Simulation summary

formula	space group	system	method	remark	result	expt.
bct Sn	I4/mmm	-	r2SCAN+rVV10	-	V/N 26.7 Å³ per atom	volume 29.51 Å³/atom (diffraction)
LaFe2BiO6	R-3	-	r2SCAN	not the ground state	crystallographic density D_x 6.157 g/cm3; mean NN distance 2.021 Å; lattice constant a 5.591 Å; c-axis lattice parameter 16.60 Å; mean bond length between the Fe site and its 3 nearest neighbours 1.930 Å	-
Co5Si6	Immm	-	HSEsol	-	net magnetic moment μ 0.30 μB per atom	-
Y4O3	I4/mmm	-	MACE-MPA-0 (machine-learned potential)	without LO-TO splitting	ω_max(Γ) 318 1/cm	-
B3AlAs4	Amm2	-	r2SCAN	-	transverse wave speed c_T in a polycrystalline solid 4.339 km/s; Debye temperature from elastic constants 564.8 K	-
MnCo2Ge	Fm-3m	+2% biaxial strain in the (111) plane, other dimensions held	PBEsol	-	DOS near E_F (about ±0.2 eV) 0.339 states/eV per atom; average band velocity magnitude at E_F 4.839 10⁵ m/s; spin polarisation near the Fermi level 95.20 %; maximum atom-resolved spin moment 3.030 Bohr magnetons; ΔE vs. the undeformed cell 14.48 meV atom⁻¹; mean in-plane stress σ_∥ (positive = tensile) 9.713 GPa	unstrained MnCo2Ge (Fm-3m): ordered moment 3.25 μB (for Mn, XMCD)
Nb2WCo5Ni4	Pmm2	-	v2-sregTM	-	net magnetic moment μ 0.06 μB per atom	-
Ga3B2SbN3As3	P31m	pressure: 3 GPa	LDA	-	calculated energy gap 0.00 eV	-
Zr2TiPtS8	P2/m	-	r2SCAN+D3(BJ)	-	calculated energy gap 0.60 eV	-
Sn4CSi3	Amm2	-	GFN1-xTB (tight binding)	without LO-TO splitting	ω_max(Γ) 518 1/cm	-
MoAs2	C2/m	+2% biaxial strain in the (010) plane	r2SCAN	-	V/N 17.5 Å³ per atom	unstrained MoAs2 (C2): volume 16.77 Å³/atom (diffraction)
C3GeSi10	R3m	-	r2SCAN	-	V/N 16.0 Å³ per atom	-
MgHf4TiNi6	Imm2	-0.5% biaxial strain parallel to (001)	PBEsol	-	DOS near E_F (about ±0.4 eV) 0.790 states/eV per atom; ΔE vs. the undeformed cell 0.536 meV atom⁻¹; mean in-plane stress σ_∥ (positive = tensile) -1.015 GPa	-
Hg3Be5S7Se	P3m1	+2.4% biaxial strain parallel to (10-10)	CAM-B3LYP	-	calculated energy gap 3.79 eV	-
CrN2	P63/mmc	-	PET-OMat-S (machine-learned potential)	-	V/N 7.9 Å³ per atom	-
InV4NiSe8	F-43m	-	PET-OMat-S (machine-learned potential)	-	V/N 21.2 Å³ per atom	-
CH7Ga3O	P-1	-1.2% biaxial strain parallel to (010)	rVV10	-	largest Ga–ligand distance in the first coordination shell 1.763 Å; out-of-plane strain normal to (010) 2.063 %	-
Ga5N2P2Sb	R3m	-	r2SCAN	-	lattice constant a 3.673 Å; c-axis lattice parameter 46.39 Å; crystallographic density D_x 5.151 g/cm3; mean NN distance 2.157 Å	-
Zr4NiGa	P4/mcc	pressure: 12 GPa	LDA	-	calculated energy gap 0.00 eV	-
NbWPtCu	Pmm2	pressure: 4 GPa	HSE06	-	calculated energy gap 0.00 eV	-
rutile SnO2	P42/mnm	-	MS2	-	V/N 12.1 Å³ per atom	volume 11.92 Å³/atom (diffraction)
AgAuCl4	C2/m	-	r2SCAN+D3(BJ)	-	50th-percentile optical transition energy 4.063 eV	-
K3AsS4	I-43m	using the Rb3AsS4 cell parameters	HSE06	-	calculated energy gap 3.32 eV	-
SrCo2Ga5	Immm	-	LDA	-	DOS near E_F (about ±0.2 eV) 0.581 states/eV per atom	-
TiSnTaS6	P3m1	+1% uniaxial strain along [11-20]	r2SCAN	-	DOS near E_F (about ±0.2 eV) 0.313 states/eV per atom	-
Mo2CrPdN	P4/mmm	-	PBEsol	-	lowest zone-centre optic mode frequency (negative when imaginary) -75.05 1/cm	-
Ca4AgO5	I4/m	-	r2SCAN+D3(BJ)	-	DOS near E_F (about ±0.2 eV) 0.485 states/eV per atom	-
CsK2AsO4	I-42m	uniaxial [110] strain of +0.5%	r2SCAN	-	ΔE vs. the undeformed cell 0.014 meV atom⁻¹; tension-positive uniaxial stress 0.076 GPa	-
InGaB2P4	C2	Amm2 atomic arrangement	PBEsol	-	V/N 16.5 Å³ per atom	-
M'-YTaO4	P2/c	-	r2SCAN	-	calculated energy gap 4.59 eV	optical gap 5.1 eV (at an unstated temperature, from absorption and luminescence, on a powder)
cubic perovskite SrTaO3	Pm-3m	+4.5% biaxial strain in the (110) plane, other dimensions held	LDA (VWN)	-	calculated energy gap 0.00 eV	-
SrCu3Ge4O12	Im-3	-	LDA	-	maximum atom-resolved spin moment 0.590 Bohr magnetons	-